Computed values

Task: estimate the r²SCAN result for Ga4Al3As7 [Imm2].
Answer: theoretical widest gap near the Fermi level 1.472 eV and theoretical gap between filled and empty levels 1.472 eV

Task: estimate the LDA result for Mg2FeH6 [Fm-3m].
Answer: theoretical widest gap near the Fermi level 1.768 eV and theoretical gap between filled and empty levels 1.768 eV

Q: What does HSE06 give for zinc indium aluminum oxide (Zn2In3AlO8) [R-3m]?
A: The theoretical widest gap near the Fermi level is 3.335 eV and the theoretical gap between filled and empty levels is 3.335 eV.

Task: estimate the DD-r²SCANH result for a neutral La vacancy (site 2 of 4) in H-type La2Si2O7 [P-1] (44-atom cell).
Answer: theoretical widest gap near the Fermi level 4.220 eV, theoretical gap between filled and empty levels 2.920 eV, net spin moment of the cell 3 μB and largest spin moment on one atom 0.701 μB

Q: What does GAM give for a neutral tantalum-site vacancy in aluminum zirconium tantalum oxide (AlZrTaO6) [P42nm] (36-site supercell)?
A: The theoretical widest gap near the Fermi level is 2.164 eV and the theoretical gap between filled and empty levels is 0.266 eV.

Task: estimate the r²SCAN result for a neutral tellurium-site vacancy (site 1 of 4) in magnesium cadmium telluride (MgCd5Te6) [R3] (24-site supercell).
Answer: theoretical widest gap near the Fermi level 1.337 eV and theoretical gap between filled and empty levels 1.337 eV

When Mg3Pb3P2TeO14 (P321) is measured, the band gap is 4.96 eV (trigonal).
Task: estimate the HSE06 result for Mg3Pb3P2TeO14 [P321].
Answer: theoretical widest gap near the Fermi level 4.774 eV and theoretical gap between filled and empty levels 4.774 eV

Q: What does evGW0@r²SCAN give for calcium magnesium selenide (Ca2MgSe3) [Immm]?
A: The theoretical widest gap near the Fermi level is 3.450 eV and the theoretical gap between filled and empty levels is 3.450 eV.

Q: What does r²SCAN+rVV10 give for a substitutional carbon impurity at the oxygen site (site 3 of 4) in calcium aluminum oxide (CaAl2O4) [P21/m] (12.5% C doping) (remark: doubtful)?
A: The theoretical widest gap near the Fermi level is 1.573 eV.

Q: What does HSE06 give for sodium thallium iodide (Na3TlI4) [Cmmm]?
A: The theoretical widest gap near the Fermi level is 3.926 eV and the theoretical gap between filled and empty levels is 3.926 eV.

Q: What does HSE06 give for a substitutional zinc impurity at the aluminum site in calcium titanate-type MgAl2O4 (site fraction 1/20)?
A: The theoretical widest gap near the Fermi level is 5.636 eV, the theoretical gap between filled and empty levels is 1.260 eV, the net spin moment of the cell is 1 μB and the largest spin moment on one atom is 0.577 μB.

Q: What does HSE06 give for lithium rhodium hydride (Li3RhH4) [Cmcm]?
A: The theoretical widest gap near the Fermi level is 1.050 eV and the theoretical gap between filled and empty levels is 1.050 eV.

Q: What does M11 give for beryllium cadmium zinc telluride (BeCd2Zn5Te8) [R3m]?
A: The theoretical widest gap near the Fermi level is 6.526 eV and the theoretical gap between filled and empty levels is 6.526 eV.

In experiments on undoped MgSiP2 (chalcopyrite, I-42d), the band gap is 2.34 eV (UV-vis-NIR transmittance).
Q: What does DD-RSH-CAM give for Hf substituting for Mg in chalcopyrite MgSiP2 [I-42d] (1 in 10) (remark: doubtful: the moment doesn't fit the electron count, so bands are partly filled on this k-mesh)?
A: The theoretical widest gap near the Fermi level is 1.289 eV, the theoretical gap between filled and empty levels is 0.000 eV, the net spin moment of the cell is 1.75 μB and the largest spin moment on one atom is 0.743 μB.

Task: estimate the r²SCAN result for a neutral titanium-site vacancy in calcium magnesium titanium oxide (CaMg2Ti2O7) [Imm2] (24-site supercell).
Answer: theoretical widest gap near the Fermi level 1.644 eV and theoretical gap between filled and empty levels 0.402 eV

Task: estimate the r²SCAN result for neutral antisite thorium on the potassium sublattice (site 2 of 2) in potassium thorium tin selenide (K2ThSnSe4) [P2/m] (32-site supercell).
Answer: theoretical widest gap near the Fermi level 0.916 eV and theoretical gap between filled and empty levels 0.000 eV

Task: estimate the HSE06 result for lithium indium tungsten oxide (LiInW2O8) [C2/c].
Answer: theoretical widest gap near the Fermi level 4.619 eV and theoretical gap between filled and empty levels 4.619 eV

Task: estimate the HSE06 result for Te substituting for Sb (10-fold site) in RbKAuSb [Amm2] (1 in 8).
Answer: theoretical widest gap near the Fermi level 1.001 eV and theoretical gap between filled and empty levels 0.000 eV

Experiment gives GaAs (phase not stated) a band gap of 1.43 eV (near room temperature).
Task: estimate the r²SCANh result for SC16 GaAs [Pa-3].
Answer: theoretical widest gap near the Fermi level 0.277 eV and theoretical gap between filled and empty levels 0.277 eV

Task: estimate the HSE06 result for Cu2CdSnSSe3 [Cm] (remark: doubtful).
Answer: theoretical widest gap near the Fermi level 0.742 eV

In the lab, undoped KTaO3 (Pm-3m) shows a band gap of 3.5 eV (powder, diffuse reflectance).
Task: estimate the r²SCAN result for a neutral oxygen-site vacancy (site 2 of 3) in potassium tantalum oxide (KTaO3) [C2/m] (30-site supercell).
Answer: theoretical widest gap near the Fermi level 2.663 eV and theoretical gap between filled and empty levels 0.957 eV

Q: What does HSE06 give for a substitutional bromine impurity at the polonium site in HgAl2Po4 [I-4] (site fraction 1/20) (remark: doubtful: the k-mesh, or the interpolation on it, may be too coarse)?
A: The theoretical widest gap near the Fermi level is 0.851 eV.

Task: estimate the HISS result for strontium vanadium oxide (SrV3O7) [Pmmn].
Answer: theoretical widest gap near the Fermi level 4.893 eV, theoretical gap between filled and empty levels 4.893 eV and largest spin moment on one atom 0.796 μB

As measured, Si0.5Ge0.5 (alloy, amorphous) has an optical gap of 1.45 eV (film, hydrogenated a-Si,Ge:H, about 50 at.% Ge, glow discharge, Tauc plot).
Q: What does r²SCAN give for SiGe [C2]?
A: The theoretical widest gap near the Fermi level is 0.674 eV and the theoretical gap between filled and empty levels is 0.674 eV.

Task: estimate the HSE06 result for a neutral potassium-site vacancy in potassium sodium rhodium hydride (K2NaRhH6) [P-3m1] (30-site supercell).
Answer: theoretical widest gap near the Fermi level 3.341 eV, theoretical gap between filled and empty levels 0.000 eV, net spin moment of the cell 1 μB and largest spin moment on one atom 0.169 μB

Q: What does PBEsol give for a neutral arsenic-site vacancy (next to 2 Al, 1 Ga and 1 In) in indium gallium aluminum arsenide (InGa2AlAs4) [Pm] (32-site supercell)?
A: The theoretical widest gap near the Fermi level is 0.407 eV and the theoretical gap between filled and empty levels is 0.000 eV.

Q: What does r²SCAN give for a substitutional germanium impurity at the aluminum site (site 2 of 2) in gallium aluminum nitride (Ga3Al4N7) [C2/m] (site fraction 1/16)?
A: The theoretical widest gap near the Fermi level is 2.301 eV and the theoretical gap between filled and empty levels is 0.000 eV.

Task: estimate the HSE06 result for a substitutional calcium impurity at the nickel site in Ni2SiO4 spinel (site fraction 1/16).
Answer: theoretical widest gap near the Fermi level 4.563 eV, theoretical gap between filled and empty levels 4.563 eV, net spin moment of the cell 30 μB and largest spin moment on one atom 1.745 μB

Task: estimate the HSE06+D3(BJ) result for a substitutional tellurium impurity at the sulfur site (site 2 of 4) in BS2 [P21/c] (3.12% Te doping) (remark: doubtful: the cell isn't fully relaxed).
Answer: theoretical widest gap near the Fermi level 2.897 eV and theoretical gap between filled and empty levels 2.897 eV

Task: estimate the HSE06 result for a substitutional antimony impurity at the tellurium site (site 1 of 2) in Cu2ZnSiSTe3 [Cm] (site fraction 1/12) (remark: doubtful: the run may have ended in a false, metastable or unconverged electronic or spin state).
Answer: theoretical widest gap near the Fermi level 0.709 eV and theoretical gap between filled and empty levels 0.000 eV

Task: estimate the PBE0 result for a neutral Li interstitial in KBaVF6 [P3m1] (27-atom cell).
Answer: theoretical widest gap near the Fermi level 2.630 eV, theoretical gap between filled and empty levels 0.479 eV, net spin moment of the cell 7 μB and largest spin moment on one atom 2.193 μB

In experiments on undoped Al0.25Ga0.25In0.5P (alloy, F-43m), the band gap is 2.25 eV (disordered alloy, at direct-indirect crossover composition).
Task: estimate the PBE0 result for neutral antisite indium on the aluminum sublattice in indium gallium aluminum phosphide (In2GaAlP4) [Pc] (32-site supercell).
Answer: theoretical widest gap near the Fermi level 2.607 eV and theoretical gap between filled and empty levels 2.607 eV